DFT results

monoclinic Pb₈S₅SeTe₂ (space group P2/m)
functional: hybrid DFT (HSE06)
calculated largest energy gap near the Fermi level: 0.637 eV
calculated E_LUMO − E_HOMO: 0.637 eV

trigonal RbGaPH (space group P3m1), neutral H vacancy (V_{H}), cell size N_atoms = 36
functional: DFT (r2SCAN)
calculated largest energy gap near the Fermi level: 0.558 eV
calculated E_LUMO − E_HOMO: 0.244 eV

orthorhombic BaTiO₃, Au on the Ti site (Au_{Ti}), site fraction 1/6
functional: DFT (LDA)
remark: doubtful: the moment doesn't fit the electron count, so bands are partly filled on this k-mesh
calculated largest energy gap near the Fermi level: 0.394 eV
calculated E_LUMO − E_HOMO: 0.000 eV
measured: undoped BaTiO3 (tetragonal, P4mm): band gap = 3.26 eV (298 K)

monoclinic MgGeNb₂O₈ (space group Cm), neutral native Mg interstitial (Mgᵢ), cell size N_atoms = 36
functional: DFT-PBEsol
remark: doubtful: the cell isn't fully relaxed
calculated largest energy gap near the Fermi level: 3.105 eV
calculated E_LUMO − E_HOMO: 0.000 eV

CdSnP₂ chalcopyrite, Se on the Sn site (Se_{Sn}), site fraction 1/8
functional: hybrid DFT (HSE06)
calculated largest energy gap near the Fermi level: 0.717 eV
calculated E_LUMO − E_HOMO: 0.717 eV
measured: undoped CdSnP2 (chalcopyrite, I-42d): band gap = 1.17 eV

orthorhombic CuC₂N₃ (space group Cmcm), Se on the N site (Se_{N}) (next to 1 C), site fraction 1/24
functional: rVV10
remark: doubtful
calculated largest energy gap near the Fermi level: 0.504 eV

monoclinic AcAlS₃ (space group C2/m)
functional: hybrid DFT (HSE06)
calculated largest energy gap near the Fermi level: 2.855 eV
calculated E_LUMO − E_HOMO: 2.855 eV

rhombohedral MgZn₂WO₆ (space group R3), neutral Zn vacancy (V_{Zn}) (6-fold site), cell size N_atoms = 40
functional: r2SCAN0
calculated largest energy gap near the Fermi level: 3.816 eV
calculated E_LUMO − E_HOMO: 0.738 eV
total spin moment per cell: 2 μB
maximum site-projected spin moment: 0.257 μB

chalcopyrite ZnGeP2 (space group I-42d), Pb substituting for Ge, 10% Pb
functional: DFT (r2SCAN)
calculated largest energy gap near the Fermi level: 1.261 eV
calculated E_LUMO − E_HOMO: 1.261 eV
measured: undoped ZnGeP2 (I-42d): band gap = 2.2 eV

Pb4SSe2Te (space group P2/m), I substituting for Te, 1 in 4
functional: AM05
calculated largest energy gap near the Fermi level: 0.317 eV
calculated E_LUMO − E_HOMO: 0.000 eV

SrPdF6 (space group R-3), O substituting for F, 1 in 24
functional: DFT-PBEsol
calculated largest energy gap near the Fermi level: 0.778 eV
calculated E_LUMO − E_HOMO: 0.391 eV

cubic CsB₃H₃ (space group Fm-3m), neutral H vacancy (V_{H}), cell size N_atoms = 28
functional: hybrid DFT (HSE06)
calculated largest energy gap near the Fermi level: 2.588 eV
calculated E_LUMO − E_HOMO: 2.588 eV
total spin moment per cell: 1 μB
maximum site-projected spin moment: 0.254 μB

orthorhombic CdZn₂STe₂ (space group C222), neutral Cu interstitial (Cuᵢ), cell size N_atoms = 24
functional: hybrid DFT (HSE06)
calculated largest energy gap near the Fermi level: 0.537 eV
calculated E_LUMO − E_HOMO: 0.000 eV

MgZn2S3 (space group P31m)
functional: PBE0
calculated largest energy gap near the Fermi level: 4.375 eV
calculated E_LUMO − E_HOMO: 4.375 eV

orthorhombic Al₄N₃P (space group Cmc2₁), O on the N site (O_{N}) (site 1 of 2), site fraction 1/18
functional: hybrid DFT (HSE06)
calculated largest energy gap near the Fermi level: 1.222 eV
calculated E_LUMO − E_HOMO: 1.222 eV
total spin moment per cell: 1 μB
maximum site-projected spin moment: 0.084 μB

RbAgZnS2 (space group Cmme), neutral Zn vacancy, 40-atom cell
functional: M08-SO
remark: doubtful: a hybrid seldom loses a moment, so this one has probably kept a false state from its start
calculated largest energy gap near the Fermi level: 3.005 eV
total spin moment per cell: 0.000 μB
maximum site-projected spin moment: 0.000 μB
measured: undoped RbAgZnS2 (alloy, I4/mmm): band gap = 2.05 eV (UV-vis diffuse reflectance)

monoclinic Cu₂SnS₃ (space group Cc)
functional: PBE0
remark: doubtful
calculated largest energy gap near the Fermi level: 1.365 eV
calculated E_LUMO − E_HOMO: 1.365 eV

monoclinic Rb₃KAg₂Sb₂ (space group Pm)
functional: TASK
calculated largest energy gap near the Fermi level: 2.151 eV
calculated E_LUMO − E_HOMO: 2.151 eV

tetragonal SrAcO₂I (space group I4mm)
functional: DD-r2SCANH
calculated largest energy gap near the Fermi level: 5.228 eV
calculated E_LUMO − E_HOMO: 5.228 eV

monoclinic Ga₇AlP₃As₅ (space group Cm), Bi on the As site (Bi_{As}) (site 4 of 5), site fraction 1/10
functional: hybrid DFT (HSE06)
calculated largest energy gap near the Fermi level: 1.372 eV
calculated E_LUMO − E_HOMO: 1.372 eV

C (space group Fd-3m), Cl substituting for C, 1 in 54
functional: v2-sregTM
calculated largest energy gap near the Fermi level: 1.918 eV
calculated E_LUMO − E_HOMO: 0.000 eV
measured: undoped C (diamond, Fd-3m): band gap = 5.5 eV (bulk)

tetragonal BeAg₂SiSe₄ (space group I-4), Mn on the Ag site (Mn_{Ag}) (site 1 of 2), 25% Mn doping
functional: PBEsol+U+SOC
remark: doubtful: the moment doesn't fit the electron count, so bands are partly filled on this k-mesh
calculated largest energy gap near the Fermi level: 1.152 eV
calculated E_LUMO − E_HOMO: 0.000 eV

monoclinic KFeCr₂O₈ (space group C2/m)
functional: hybrid DFT (HSE06)
remark: not the ground state
calculated largest energy gap near the Fermi level: 2.891 eV
calculated E_LUMO − E_HOMO: 2.891 eV
maximum site-projected spin moment: 4.175 μB

monoclinic Cu₃Ga₃Se₂Te₄ (space group Cc), neutral Te vacancy (V_{Te}) (site 4 of 4), cell size N_atoms = 24
functional: hybrid DFT (HSE06)
calculated largest energy gap near the Fermi level: 0.854 eV
calculated E_LUMO − E_HOMO: 0.854 eV